Formula  Symmetry  Case  Theory  Remark  Result  measured
NiMnCo2B2  Fmm2  sheared by +2.25% between the [001] and [100] axes  PBEsol  -  mean density of states in a window of roughly ±0.2 eV centred on E_F 0.996 states/eV per atom; spin polarisation of the electronic states near the Fermi level -40.19 %; largest single-site spin moment (m_max) 2.299 μ_B; E(ε) − E(0) 1.615 meV/atom; shear stress τ 2.681 GPa  -
MoCrLa2O8  C2  uniaxial ε_[001] = +3%, ε_⊥ = 0  PBEsol0  -  magnetic moment per atom 0.17 μ_B/atom  -
Ag2RbFrTe2  P-3m1  at the lattice parameters of FrKAg2Te2  HSE06  -  softest optical mode frequency at q = 0 (negative if unstable) 37.39 cm-1  -
Ta2As  P-62m  -  r2SCAN  -  formation energy per atom -0.34 eV per atom  -
Sc3S4  I4/mmm  +1.6% (100) biaxial strain, out-of-plane dimension fixed  r2SCAN  -  mean nearest-neighbour (NN) spacing 2.584 Å; shortest S–neighbor distance in the first coordination shell 2.571 Å; maximum first-shell bond length around sulfur 2.634 Å  -
RuVW4  P4/mmm  -  optPBE-vdW  -  V/N 15.5 Å^3/atom  -
AlCdIrTi  F-43m  -  r2SCAN  -  m_e* 1.62 m0  -
HfMoSi2C4  P3m1  -  SevenNet-l3i5 (machine-learned potential)  doubtful: the cell is unstable against strain in DFT  C44 31.88 GPa; Hill-averaged Poisson ratio 0.353; longitudinal wave speed c_L in a polycrystal 6.524 km s⁻¹; polycrystalline transverse sound velocity 3.113 km s⁻¹; Θ_D (elastic) 446.3 K  -
GaInW2O8  Imm2  -  PBEsol  -  softest optical mode frequency at q = 0 (negative if unstable) 85.21 cm-1  -
In  Cmcm  -  MS2  -  V/N 25.5 Å^3/atom  In (I4/mmm): volume = 25.49 Å³/atom (diffraction)
In4Sb3Bi  P-43m  -  r2SCAN  -  softest optical mode frequency at q = 0 (negative if unstable) 33.70 cm-1  -
RuTiLiSb  F-43m  -  PBEsol  -  softest optical mode frequency at q = 0 (negative if unstable) 198.1 cm-1; mean high-frequency relative permittivity 20.65; directionally averaged long-wavelength refractive index 4.545; birefringence (n_e − n_o) 0.000  -
A15 SnNb3  -  uniaxial strain ∥ [111]: -2%  PBEsol  without LO-TO splitting  highest phonon wavenumber at q = 0 (without LO–TO splitting) 213 cm-1  -
ZnCuIr2  P4mm  uniaxial ε_[100] = +1.5%, ε_⊥ = 0  r2SCAN  without LO-TO splitting  highest phonon wavenumber at q = 0 (without LO–TO splitting) 216 cm-1  -
SnAg2BaS3Se  P1  -  r2SCAN  -  V/N 26.2 Å^3/atom  -
CSi5  P2/m  -  r2SCAN  -  crystallographic density D_x 2.551 g/cm^3; mean nearest-neighbour (NN) spacing 2.085 Å; cell parameter a 5.071 Å; b-axis length 3.567 Å; cell parameter along the c axis 10.97 Å; lattice angle β of the conventional cell 90.53 deg  -
Ir4YCa  F-43m  -  mBEEF  -  calculated energy gap 0.00 eV  -
ordered MgSe0.4Te0.6  R3m  -  r2SCAN  -  V/N 30.7 Å^3/atom  -
VMgPO2F8  Cm  -  optB88-vdW  -  calculated energy gap 2.10 eV  -
Cd7S4TeSe2  Cm  -  Stillinger-Weber (force field)  -  polycrystalline transverse sound velocity 2.528 km s⁻¹; Θ_D (elastic) 279.1 K  -
CaHOF  R3m  -0.8% equibiaxial strain in (0001)  DD-r²SCANH  -  calculated energy gap 9.67 eV  -
CdMn2Si  P4/mmm  -  HSE06  doubtful  V/N 17.0 Å^3/atom  -
Ge3S5Te  P31m  -  mTASK  -  m_e* 0.37 m0  -
In2AlP2Sb  P3m1  on the lattice of In2GaP2Sb  PBEsol  -  mean nearest-neighbour (NN) spacing 2.544 Å; mean Al-site bond distance (CN = 4) 2.539 Å  -